Crystal & Symmetry & measured & Theory & Remark & Result \\
\hline
SmCrTeO$_6$ & P$\bar{3}$1c & - & r2SCAN+U & 4f moments left out & maximum on-site magnetic moment 2.43 μ_B; magnetic polarization J 0.00 T; energy advantage of parallel spin alignment over the best alternative arrangement -5 meV per magnetic atom \\
Mg$_2$TaN$_3$ & Cmc2$_1$ & - & HSE06 & - & calculated E$_g$^dir 4.32 eV; calculated band-gap energy (incl. SOC) 4.13 eV \\
(211)-oriented cubic pyrochlore Sc$_2$Ge$_2$O$_7$ surface & - & - & band alignment in G0W0 (on r2SCAN's bands) & a learned potential puts a cut that couldn't be used 0.50 J/m² lower & E$_{vac}$ − E$_{VBM}$ (G0W0, lowest-energy surface) 8.83 eV; E$_{vac}$ − E$_{CBM}$ (G_0W_0) 2.37 eV \\
chalcopyrite AgGaTe$_2$ & - & bulk modulus = 41.2 GPa (by x-ray diffraction under pressure, on a powder) & r2SCAN & - & incompressibility 46 GPa \\